tetragonal TiNb3Ru4 (P4/mmm) (-3.6% biaxial strain in the (001) plane) was studied in DFT (PBE), where its volume equals 16 Å³/atom. rhombohedral Hf5C4N (R-3m) (+3.6% biaxial strain in the (0001) plane, other dimensions held) was studied in r2SCAN meta-GGA, where its mean distance to the nearest neighbour equals 2.328 Å, its shortest distance from N to its first shell of neighbours equals 2.390 Å and its longest distance from N to its first shell of neighbours equals 2.390 Å. Within PBE+D3(BJ), In9Ga3Se6TeS5 (P31m) (-1% biaxial strain in the (0001) plane) is found to have a hole mass (harmonic mean over directions) of 0.247 m_e, an energy relative to the unstrained cell of 1.630 meV/atom and a mean in-plane stress, positive in tension of -0.905 GPa. tetragonal Mg2GeZnS4 (P4mm) (+4.5% shear strain between [100] and [001]) was studied in r2SCAN meta-GGA (remark: doubtful: the cells may differ in a second way, such as a distortion that only some of them made, so their differences needn't come from the stated change), where its density of states within about 0.2 eV of the Fermi level equals 0.024 states/eV per atom and its energy relative to the unstrained cell equals 3.265 meV/atom. trigonal InGa2Al3N6 (P3m1) was studied in DFT (PBE) (remark: without LO-TO splitting), where its top optical phonon equals 797 cm-1. When unstrained LiGaO2 (Pna21) is measured, the band gap is 5.6 eV (powder, optical band gap). orthorhombic LiGaO2 (lithium gallate) (Pna21) (-0.5% biaxial strain in the (010) plane) was studied in mBJ, where its theoretical smallest direct gap equals 5.339 eV. Ba2OsCdC6 (Fm-3m) was studied in DFT (PBE) (remark: doubtful: it includes the strain energy of another functional's geometry), where its energy of formation equals 1.7 eV/atom. Within DFT (PBEsol), tetragonal Al5P4As (I-4) (remark: without LO-TO splitting) is found to have a top optical phonon of 430 cm-1.